First-principles data

PW91 predicts that Li7NbO6 (R3, no. 146) has a computed bandgap of 3.85 eV.

r2SCAN meta-GGA gives ottemannite S3Sn2 (+2% biaxial strain in the (010) plane) a computed bandgap of 0.82 eV. In experiments on unstrained S3Sn2 (Pnma), the band gap is 1.09 eV.

HSE06@PBE predicts that a sheet of MoSe4W (+4.5% biaxial strain in its plane) has a computed bandgap of 1.62 eV.

rSCAN gives Cd2SeTe (P-6m2, no. 187) a computed bandgap of 0.00 eV.

LAK gives CSi (P-6m2, no. 187) (started as P-6m2) a computed bandgap of 2.11 eV. As measured, CSi (3C) has a band gap of 2.3 eV (indirect; same value listed for 0 K and room temperature).

LAK gives MoN2V (P63/mmc, no. 194) (on the lattice of CrMoN2) a computed bandgap of 0.00 eV.

GW (G0W0@PBE) predicts that WMoS4 (P-6m2) (-1.5% biaxial strain in the (0001) plane) has a computed bandgap of 1.35 eV. As measured, unstrained WMoS4 (alloy, P63/mmc) has a band gap of 1.4 eV (photoluminescence at ambient conditions).

GW (G0W0@PBE) predicts that CdI2-type HfS2 (-1.2% biaxial strain in the (0001) plane) has a computed bandgap of 1.76 eV. Experiment gives unstrained HfS2 (P-3m1) a band gap of 1.96 eV (indirect).

HSE06 hybrid DFT gives HfNbO4 (P21212, no. 18) a computed bandgap of 0.00 eV.

PW91 gives MgRuSb2 (R3m, no. 160) a computed bandgap of 0.00 eV.

r2SCAN+D3(BJ) gives S2Se2TaW (P3m1, no. 156) (+2.4% biaxial strain in the (0001) plane, other dimensions held) a computed bandgap of 0.00 eV.

r2SCAN meta-GGA predicts that HfN6Nb3Ti2 (C2/m, no. 12) (+1% uniaxial strain along [001]) has a computed bandgap of 0.00 eV.